First-principles data

| Compound | Symmetry | Case | experiment | Method | Remark | Result |
|---|---|---|---|---|---|---|
| ScInO3 | C2/m | (100) surface, 17.3 Å film | - | DFT-PBE | - | calculated bandgap 2.38 eV |
| BaSrO2 | R-3m | - | - | vdW-DF-cx | - | calculated bandgap 2.61 eV |
| GaScN2(11-20) slab | R3m | film thickness 5.0 Å | - | DFT (LDA) | - | calculated minimum direct energy gap 1.351 eV |
| LiAgTaNbO6 | C2 | - | - | DFT-PBE | doubtful: the cell and its end members may not have kept one structure | enthalpy of mixing ΔH_mix from the C2 end members Li2TaNbO6 and Ag2TaNbO6 24.83 meV per atom |
| MgAs2O6 | C2/m | - | - | DFT-PBEsol | - | calculated density 4.006 g cm⁻³; average nearest-neighbor distance ⟨d_NN⟩ 1.741 Å; cell length a 9.744 Å; length of lattice vector b 3.704 Å; c-axis lattice parameter 6.337 Å; angle between the a and c axes of the conventional cell 101.7 ° |
| ScInAlGaO6 | R3 | neutral Al on the Ga site, pure-element reservoirs, 40-atom supercell | - | RPBE | doubtful: it includes the strain energy of another functional's geometry | defect formation enthalpy ΔH_f -2.87 eV |
| NaCl-type ThN(001) slab | - | film thickness 10.2 Å | ThN (Fm-3m): work function = 3.1 eV | r²SCAN+rVV10 | - | work function 2.79 eV |
| AlSb(110) slab | F-43m | film thickness 4.4 Å | electron affinity = 3.65 eV (single crystal, (110) face, photoelectric threshold minus gap) | PBE+D4 | - | electron affinity (EA) 3.83 eV |
| CdZnTe2 | I-42d | - | - | bond-order (force field) | - | cell volume per atom 30.5 Å³/atom |
| GeSiN2O(001) slab | P2_1 | film thickness 14.4 Å | - | DFT-PBEsol | - | calculated bandgap 2.76 eV |
| CaCdZn2O4 | Amm2 | - | - | MACE-MPA-0 (machine-learned potential) | - | polycrystalline shear modulus in the Voigt-Reuss-Hill approximation 20.40 GPa; Hill-averaged Young's modulus 57.02 GPa; ω_max(Γ) of the simulation cell 531.7 1/cm; enthalpy of mixing ΔH_mix from the Cmmm end members CdZnO2 and CaZnO2 -0.174 meV per atom; VRH Poisson's ratio 0.397; longitudinal wave velocity of the polycrystalline aggregate 5.066 km s⁻¹ |
| Sc2InAl3N6 | P31m | - | - | DFT-PBEsol | - | cell volume per atom 12.5 Å³/atom |
| MoSi2-type FeAl2(110) slab | I4/mmm | film thickness 6.3 Å | - | DFT (LDA) | doubtful | work function 4.64 eV |
| 4H-SnS2 | P63mc | sheet, 3 layers | - | PBE+D3(BJ) | - | cleavage energy 0.34 J/m² |
| Al4TeSSe2 | P3m1 | - | - | r²SCAN+D4 | - | conduction-band effective mass 0.48 m_e |
| Zr4AgCu | C2/m | (100) surface, 17.1 Å film | - | DFT (r2SCAN) | - | work function 3.80 eV |
| PdIr(10-11) slab | R-3m | film thickness 4.7 Å | - | PET-MAD-S 1.6 (machine-learned potential) | - | surface energy 2.23 J/m² |
| TiTaAl4 | Amm2 | (010) surface, 7.8 Å film | - | DFT-PBEsol | - | average nearest-neighbor distance ⟨d_NN⟩ 2.735 Å; slab thickness d between the centres of the outermost atoms 6.185 Å; shortest interatomic distance 2.675 Å |
| Ti3Ta3Al2C4 | P3m1 | neutral C interstitial, 48-atom cell | - | DFT (r2SCAN) | - | density of states within about 0.4 eV of the Fermi energy 0.334 states/eV per atom |
| Mo4Se4Te3S | - | ultrathin sheet | - | DFT-PBE | - | density of states within about 0.4 eV of the Fermi energy 0.287 states/eV per atom; alloy formation energy referenced to the corresponding MoSeTe and MoSeS sheets 15.32 meV per atom |
| 3R-TaS2 | - | - | TaS2 (P63/mmc): formation enthalpy = -354 kJ/mol, or -1.223 eV/atom (powder, Kubaschewski's thermochemical tables) | optB88-vdW | - | formation enthalpy -1.31 eV per atom |
| Ta2NbC2Si | I4mm | - | - | PET-OMat-S (machine-learned potential) | - | formation enthalpy -0.32 eV per atom |
| NaCl-type HoBi(001) slab | - | film thickness 6.3 Å | - | DFT-PBEsol | - | magnetic moment per atom 1.87 μB per atom |
| VReSe4 | - | sheet | - | hybrid DFT (HSE06) | - | valence band maximum below the vacuum level 5.53 eV |